Calculated properties

In experiments on NaClO3 (P213), the bulk modulus is 26 GPa (single crystal, 298 K, from single-crystal elastic constants). Calculations on NaClO3 (P213) with r2SCAN+D3 yield a bulk modulus of 34 GPa.

In the lab, ZrSiO4 (I41/amd) shows a bulk modulus of 227 GPa (zircon, single crystal, linear P-V fit, static compression XRD). With HSEsol, we obtain for zirconium orthosilicate (I4_1/amd) a bulk modulus of 240 GPa.

In the lab, SrSO4 (Pnma) shows a bulk modulus of 82.5 GPa (celestite). Calculations on celestine (strontium sulfate) (Pnma) with r2SCAN+D3 yield a bulk modulus of 71 GPa.

As measured, SrTe (Fm-3m) has a bulk modulus of 40 GPa. With LAK, we obtain for rock salt strontium telluride (Fm-3m) a bulk modulus of 36 GPa.

Experimentally, TmZn (Pm-3m) has a bulk modulus of 70.7 GPa (300 K). With RPBE, we obtain for TmZn (Pm-3m) a bulk modulus of 60 GPa.

Experiment gives CrOCl (Pmmn) a bulk modulus of 29 GPa (orthorhombic FeOCl-type layered ambient phase, single crystal, single-crystal x-ray diffraction in diamond anvil cell). Calculations on chromium(III) oxychloride (Pmmn) with PBEsol yield a bulk modulus of 26 GPa.

Measurements on NaBrO3 (P213) find a bulk modulus of 30.9 GPa (single crystal, 298 K, from single-crystal elastic constants). Calculations on sodium bromate (P2_13) with MS2 yield a bulk modulus of 30 GPa.

In the lab, CoP3 (Im-3) shows a bulk modulus of 152 GPa (skutterudite). Calculations on skutterudite cobalt triphosphide with HSEsol yield a bulk modulus of 173 GPa.

With r2SCAN, we obtain for BaMnF4 (Cmc21) a bulk modulus of 58 GPa.

As measured, Co2SiO4 (Pnma) has a bulk modulus of 148.2 GPa (olivine, single crystal, 298 K, adiabatic, Hill average of single-crystal constants, resonance). With PBEsol, we obtain for cobalt(II) orthosilicate (Pnma) a bulk modulus of 148 GPa.

In the lab, CoBr2 (P-3m1) shows a bulk modulus of 24.9 GPa. Calculations on cobalt bromide (P-3m1) with vdW-DF-cx yield a bulk modulus of 23 GPa.

In the lab, Os (P63/mmc) shows a bulk modulus of 426 GPa. With vdW-DF-cx, we obtain for hcp osmium a bulk modulus of 430 GPa.

Experimentally, DyVO4 (I41/amd) has a bulk modulus of 140 GPa (from the elastic constants). Calculations on zircon-type dysprosium vanadate with r2SCAN+D4 yield a bulk modulus of 148 GPa.

In the lab, Ni2Si (Pnma) shows a bulk modulus of 147 GPa (orthorhombic Pbnm, x-ray diffraction). With RPBE, Reuss's bound, as under hydrostatic pressure, we obtain for Ni2Si (Pnma) a bulk modulus of 171 GPa.

In the lab, Ca2MgSi2O7 (P-421m) shows a bulk modulus of 99 GPa (powder, synchrotron X-ray diffraction below about 1.7 GPa). Calculations on akermanite dicalcium magnesium disilicate with BEEF-vdW yield a bulk modulus of 85 GPa.

Calculations on γ-Ni31Si12 with BLYP yield a bulk modulus of 163 GPa.

With r2SCAN+rVV10, we obtain for lithium metagermanate (Cmc2_1) a bulk modulus of 79 GPa.

Calculations on CuSiO3·H2O (R-3) with LDA yield a bulk modulus of 100 GPa.

As measured, BaSO4 (Pnma) has a bulk modulus of 55 GPa (barite, 298 K, adiabatic, Voigt-Reuss-Hill average). With PBEsol, Reuss's bound at 300 K, on the crystal relaxed again in that, we obtain for barite (barium sulfate) a bulk modulus of 51 GPa.

As measured, Ti3AlC2 (P63/mmc) has a bulk modulus of 165 GPa (295 K). With HSE06, we obtain for Ti3AlC2 (P63/mmc) a bulk modulus of 177 GPa.

Calculations on LaCOB (Cm) with LDA yield a bulk modulus of 111 GPa.

In the lab, CuGaS2 (I-42d) shows a bulk modulus of 96 GPa. Calculations on chalcopyrite copper gallium disulfide with PET-OMAD, Reuss's bound at 300 K, on a structure that the potential relaxed and DFT didn't yield a bulk modulus of 78 GPa.

Experimentally, CuBr (F-43m) has a bulk modulus of 36.6 GPa (powder, high-pressure neutron diffraction). Calculations on γ-cuprous bromide with PBE0 yield a bulk modulus of 42 GPa.

When SnSe (Pnma) is measured, the bulk modulus is 31 GPa (isothermal). With BEEF-vdW, Reuss's bound, as under hydrostatic pressure, we obtain for alpha-tin monoselenide a bulk modulus of 18 GPa.